Within DFT (PBE), GeO6Si2 (C2) (+1.5% isotropic strain within the (001) plane) (remark: doubtful) is found to have a directionally averaged hole effective mass (harmonic mean) of 3.342 m_0.
Within DFT (PBE), F2LuN2V (P-4m2) is found to have a directionally averaged hole effective mass (harmonic mean) of 2.935 m_0.
In2N4ScY (Fmmm) was studied in DFT (PBE), where its directionally averaged hole effective mass (harmonic mean) equals 0.498 m_0.
Within LAK, 2H-CuO2Sc (P6_3/mmc) (under an applied pressure of 3 GPa) (remark: doubtful) is found to have a directionally averaged hole effective mass (harmonic mean) of 5.259 m_0.
Within PW91, strontium aluminum tantalate (Sr2AlTaO6) (P4/mmm) (remark: doubtful) is found to have a directionally averaged hole effective mass (harmonic mean) of 1.248 m_0.
GaO3Sc (R-3) (lattice parameters set to InGaO3 values) was studied in DFT (PBE), where its directionally averaged hole effective mass (harmonic mean) equals 1.642 m_0.
Within DFT (PBEsol), AgCuGa2Se4 (I-4) (-2.25% uniaxial deformation along [110], cell otherwise fixed) (remark: doubtful: the gap is so narrow that the bands may be inverted) is found to have a directionally averaged hole effective mass (harmonic mean) of 0.104 m_0.
Ba3O9SrTa2 (P-3m1) (-4.5% isotropic strain within the (0001) plane) was studied in DFT-LDA (remark: doubtful), where its directionally averaged hole effective mass (harmonic mean) equals 1.211 m_0.
Cl6CsGe2Rb (P4/mmm) was studied in PW91, where its directionally averaged hole effective mass (harmonic mean) equals 0.066 m_0.
Al5InN6 (P3m1) (sheared by +1.8% between the [0001] and [11-20] axes) was studied in DFT (PBEsol), where its directionally averaged hole effective mass (harmonic mean) equals 0.773 m_0, its energy relative to the unstrained structure equals 0.982 meV atom⁻¹ and its σ_shear equals 1.546 GPa.
Within r2SCAN meta-GGA, Cl3CsCu2 (Cmcm) (+4.5% isotropic strain within the (001) plane) (remark: doubtful) is found to have a directionally averaged hole effective mass (harmonic mean) of 4.139 m_0.
CsCuN2Zr (P-4m2) was studied in DFT (PBEsol), where its directionally averaged hole effective mass (harmonic mean) equals 1.408 m_0.
Within DFT (PBE), CsI8Rb (Pc) (remark: doubtful) is found to have a directionally averaged hole effective mass (harmonic mean) of 1.942 m_0.
Within DFT (PBEsol), Cu2GaO4Sc (P312) (+3% isotropic strain within the (0001) plane) (remark: doubtful) is found to have a directionally averaged hole effective mass (harmonic mean) of 2.615 m_0.
Within DFT (PBE), AsBa2BiCd2F2 (P4mm) (+1% biaxial strain parallel to (001), zero out-of-plane strain) is found to have a directionally averaged hole effective mass (harmonic mean) of 0.244 m_0, an energy relative to the unstrained structure of 1.605 meV atom⁻¹ and a half-trace of the in-plane stress tensor (compression negative) of 0.974 GPa.
Within TPSS, As2BaNi2O8 (R-3) (lattice parameters set to BaNi2P2O8 values) is found to have a directionally averaged hole effective mass (harmonic mean) of 4.426 m_0 and a largest local magnetic moment (spin contribution) of 1.569 μB. Experiment gives unstrained As2BaNi2O8 (R-3) an ordered moment of 2 μB (for Ni, 4.2 K, neutron diffraction).
MgIr2O4 (Fd-3m) was studied in DFT-LDA (remark: doubtful), where its directionally averaged hole effective mass (harmonic mean) equals 6.766 m_0.
Within DFT (PBE), 2H-gallium phosphide (under uniaxial strain of +2.4% in the [11-20] direction) is found to have a directionally averaged hole effective mass (harmonic mean) of 0.224 m_0, an energy relative to the unstrained structure of 4.650 meV atom⁻¹ and a uniaxial stress (tension positive) of 2.925 GPa. Experiment gives unstrained GaP (F-43m) a hole mass of 0.5 m_e (mean value).
BiPSe4 (Cm) was studied in DFT (PBE) (remark: doubtful: the gap is so narrow that the bands may be inverted), where its directionally averaged hole effective mass (harmonic mean) equals 0.774 m_0.
Within DFT (PBE), Cd3S2Se2Zn (Pm) is found to have a directionally averaged hole effective mass (harmonic mean) of 0.247 m_0.
AuBiO7P2 (C2) was studied in DFT (PBEsol) (remark: doubtful), where its directionally averaged hole effective mass (harmonic mean) equals 2.574 m_0.
O5Pb2W (C2/m) was studied in DFT (PBEsol), where its directionally averaged hole effective mass (harmonic mean) equals 2.001 m_0.
MoTe8W3 (P-6m2) (+1.5% isotropic strain within the (0001) plane) was studied in DFT-LDA, where its directionally averaged hole effective mass (harmonic mean) equals 1.129 m_0.
Within DFT (PBEsol), tetragonal chalcocite (copper(I) sulfide) (under uniaxial strain of -0.5% in the [110] direction) (remark: doubtful) is found to have a directionally averaged hole effective mass (harmonic mean) of 0.952 m_0. In the lab, unstrained Cu2S (phase not stated) shows a hole mass of 0.7 m_e (300 K).